Simulation summary

When Co9Pd (Amm2) is calculated with PET-OMat-S (machine-learned potential), the K_0 is 158 GPa.
We ran SevenNet-0 (machine-learned potential) on rhombohedral La2AlRuO6 (R-3) and found that its K_0 is 174 GPa.
We ran PET-OMat-S (machine-learned potential) on hexagonal MnIn2TiO6 (P-6m2) and found that its K_0 is 107 GPa.
We ran PET-OMAD-S (machine-learned potential) on tetragonal AlCu (P4/mmm) and found that its K_0 is 117 GPa.
When cubic barium zirconate (started as Amm2) is calculated with MACE-MPA-0 (machine-learned potential), the K_0 is 150 GPa.
When monoclinic Y2Sc4InN7 (Cm) is calculated with PET-OMAD-S (machine-learned potential), the K_0 is 183 GPa.
We ran LDA on L12 Pt3Fe (Pm-3m) (remark: not the ground state; doubtful) and found that its K_0 is 273 GPa.
When WCrAl10 (P312) is calculated with SevenNet-l3i5 (machine-learned potential), the K_0 is 117 GPa.
When cubic MgZnIn4O8 (F-43m) is calculated with PW91, the K_0 is 135 GPa.
We ran GGA-PBEsol on InGaAlP3 (P3m1) (on the lattice of InGaAlAs3) and found that its K_0 is 45 GPa.
We ran GGA-PBEsol on cubic InB3Sb4 (P-43m) and found that its K_0 is 79 GPa.
When ScGaO3 (R32) is calculated with MACE-MPA-0 (machine-learned potential), the K_0 is 177 GPa.
We ran GFN1-xTB (tight binding) on tetragonal Ga4P3As (I-42m) and found that its K_0 is 66 GPa.
We ran GGA-PBE on trigonal Cu2ScAlO4 (P-3m1) (remark: doubtful) and found that its K_0 is 146 GPa.
We ran MACE-MPA-0 (machine-learned potential) on cubic nickel (Fm-3m) (started as Fmmm) and found that its K_0 is 216 GPa. In the lab, it shows a bulk modulus of 183 GPa (polycrystal, 293 K).
We ran LDA on tetragonal Ga2PSb (P-4m2) and found that its K_0 is 69 GPa.
When cubic InMo (Pm-3m) is calculated with vdW-DF-cx, the K_0 is 162 GPa.
We ran MACE-MPA-0 (machine-learned potential) on Na2TaAsO6 (R-3) and found that its K_0 is 150 GPa.
We ran SevenNet-l3i5 (machine-learned potential) on cubic MnPtSb (F-43m) and found that its K_0 is 108 GPa.
When Na9Si4 (Cmcm) is calculated with PET-OMat-S (machine-learned potential), the K_0 is 20 GPa.
We ran MACE-MPA-0 (machine-learned potential) on B3Al3As3Bi2Sb (Cm) and found that its K_0 is 68 GPa.
When InGaAs2 (P3m1) is calculated with CHGNet 0.3.0 (machine-learned potential), the K_0 is 43 GPa.
We ran PET-OMat-S (machine-learned potential) on orthorhombic YScInN3 (Imm2) and found that its K_0 is 161 GPa.
We ran GGA-PBEsol on Mo (Im-3m) and found that its K_0 is 282 GPa. Experimentally, it has a bulk modulus of 273 GPa (bcc, powder, 300 K, synchrotron XRD in diamond anvil cell).